Ag3Ga (space group Pm-3m, #221) | HSE06 (remark: doubtful) | ⟨v_F⟩ 12.86 10⁵ m/s
ordered In0.25Ga0.75P0.25Sb0.75 (space group Pmm2, #25) | r2SCAN (remark: without LO-TO splitting) | ω_max(Γ) 311 1/cm
Cr2FeS4 (space group C2/m, #12), at 12 GPa | r2SCAN | atomic volume 12.5 A^3/atom [measured: Cr2FeS4 (Fd-3m) at ambient pressure: volume 17.83 Å³/atom (diffraction)]
L12-ordered CoPt3, (001)-plane biaxial strain: -3% | r2SCAN | min. optical phonon freq. at Γ (imag. as negative) 102.7 1/cm